At the PBE0 level, In2Al3BN6 (Cm) (on the lattice of Ga2Al3BN6) shows a computed VBM–CBM gap of 4.09 eV.

At the DFT-PBE level, AgCl2Cu (P3m1) (under biaxial strain of +2.4% in the (0001) plane) shows an a of 4.033 Å, a length of lattice vector c of 6.754 Å, a density of 4.230 g cm⁻³, an average distance from each atom to its closest neighbor of 2.415 Å, a smallest first-neighbour distance of chlorine of 2.335 Å and a largest Cl–ligand distance in the first coordination shell of 2.576 Å.

At the r²SCAN+rVV10 level, SSeTe2W2 (P3m1) shows an enthalpy of formation of -0.37 eV/atom.

According to DFT-PBE, scandium aluminate (R32) has an enthalpy of formation of -3.18 eV/atom.

At the GFN1-xTB (tight binding) level, As4Ga5Sb (R3m) (under biaxial strain of -1% in the (10-10) plane) shows a strain energy per atom of 1.590 meV atom⁻¹ and an average in-plane stress (σxx + σyy)/2 (tensile > 0) of -1.053 GPa.

At the DFT-PBEsol level, NbO4Ti (Pmn21) (under biaxial strain of +1.2% in the (100) plane) shows a DOS near EF (about ±0.4 eV) of 0.399 states/eV per atom, a strain energy per atom of 3.474 meV atom⁻¹ and an average in-plane stress (σxx + σyy)/2 (tensile > 0) of 4.493 GPa.

At the DFT-PBEsol level, AgAuNi4Sn2 (R3m) shows a DOS near EF (about ±0.2 eV) of 0.581 states/eV per atom.

At the DFT (r2SCAN) level, BiP6 (C2/m) shows a DOS near EF (about ±0.2 eV) of 0.381 states/eV per atom.

According to rev-vdW-DF2, SnTe6Zr2 (P-3m1) (keeping the SnPt2Te6 lattice) has an average distance from each atom to its closest neighbor of 2.863 Å and an average distance from the Zr site to its 6 nearest neighbors of 2.861 Å.

According to DFT (LDA), Sn2GeSi (Pmm2) has a largest Sn–ligand distance in the first coordination shell of 2.736 Å.

At the DFT (r2SCAN) level, Cu (Fm-3m) shows a cell volume per atom of 11.5 Å^3/atom. When Cu (Fm-3m) is measured, the volume is 11.81 Å³/atom (diffraction).

At the PET-OMat-S (machine-learned potential) level, GeSi7 (Pm) shows a cell volume per atom of 20.8 Å^3/atom.

At the DFT-PBEsol level, Sr2HfTiO6 (P4/mmm) (P4/mmm order with 67% unlike pairs) shows a density of 6.463 g cm⁻³ and an average distance from each atom to its closest neighbor of 2.137 Å.

According to SevenNet-l3i5 (machine-learned potential), dicobalt silicide (Fm-3m) (remark: without LO-TO splitting) has a maximum zone-center phonon frequency (no LO-TO splitting) of 456 cm-1.

According to WC, zirconium(IV) sulfide (Fm-3m) (remark: doubtful) has a DOS near EF (about ±0.2 eV) of 0.198 states/eV per atom.

According to DFT-PBEsol, B2AsN (P-4m2) (remark: without LO-TO splitting) has a maximum zone-center phonon frequency (no LO-TO splitting) of 835 cm-1.